{"formula": "hexagonal La2O3", "sg": "#164", "case": "at 4 GPa", "experiment": "La2O3 (Ia-3) at ambient pressure: volume = 18.62 Å³/atom (diffraction)", "xc": "LDA", "cell volume per atom [Å³/atom]": 15.1}
{"formula": "AlB2-type B2Mg", "sg": "#191", "case": "at 5 GPa", "xc": "r2SCAN", "remark": "without LO-TO splitting", "maximum zone-center phonon frequency (no LO-TO splitting) [cm^-1]": 723}
{"formula": "AlBN2", "sg": "#156", "xc": "HSEsol", "calculated band-gap energy [eV]": 5.37}
{"formula": "SeZn", "sg": "#36", "experiment": "SeZn (zincblende, F-43m): band gap = 2.67 eV", "xc": "HSE06@PBE", "calculated band-gap energy [eV]": 2.40}
{"formula": "zinc-blende AlAs", "case": "at 1.5 GPa", "xc": "r2SCAN", "directionally averaged hole effective mass (harmonic mean) [m₀]": 0.272}
{"formula": "ordered Mg3Sb0.5As1.5", "sg": "#8", "xc": "LDA", "directionally averaged hole effective mass (harmonic mean) [m₀]": 0.160, "Mg3Sb2–Mg3As2 mixing energy (P-3m1 endmembers as reference) [meV per atom]": 15.19}
{"formula": "LaAl2Ge2", "sg": "P-3m1", "xc": "r2SCAN", "density of electronic states g(E) within roughly 0.2 eV on either side of the Fermi level [states/eV per atom]": 0.345, "isotropically averaged Drude plasma energy [eV]": 4.380, "ħω_p,ab [eV]": 5.198, "c-axis unscreened plasma energy [eV]": 1.878, "ρ × λ (directional average) [10⁻¹⁶ Ω m²]": 18.53, "(ρλ)_ab [10⁻¹⁶ Ω m²]": 13.47}
{"formula": "BaCa2Sb2", "sg": "#164", "xc": "HSE06", "calculated band-gap energy [eV]": 1.73}
{"formula": "hexagonal close-packed Zn", "experiment": "plasma energy = 10.01 eV", "xc": "PW91", "average electron speed at the Fermi level [10⁵ m/s]": 14.69, "isotropically averaged Drude plasma energy [eV]": 9.010, "ħω_p,ab [eV]": 8.197, "c-axis unscreened plasma energy [eV]": 10.45, "ρ × λ (directional average) [10⁻¹⁶ Ω m²]": 9.618, "(ρλ)_ab [10⁻¹⁶ Ω m²]": 11.10}
{"formula": "ordered Nb0.5Ta0.5Mo", "sg": "#65", "xc": "PET-OMAD-S (machine-learned potential)", "E_form [eV/atom]": -0.08}
{"formula": "F6NaSb", "sg": "#225", "experiment": "volume = 17.13 Å³/atom (diffraction)", "xc": "LDA", "cell volume per atom [Å³/atom]": 17.3}
{"formula": "Ba2Cl3F", "sg": "Pn-3m", "xc": "LDA", "average electron effective mass [m₀]": 0.46}
{"formula": "cristobalite-type BO4P", "case": "+1.5% biaxial strain in the (110) plane", "xc": "PBEsol", "calculated lowest direct bandgap [eV]": 7.366}
{"formula": "KLiTe", "sg": "P4/nmm", "xc": "GW (G0W0 from PBE)", "calculated band-gap energy [eV]": 3.94}
{"formula": "ordered Mg0.5Hg0.5Se", "sg": "#156", "xc": "PBEsol", "cell volume per atom [Å³/atom]": 27.6}
{"formula": "CaPb3Se4", "sg": "#221", "xc": "PBE", "calculated band-gap energy [eV]": 0.39}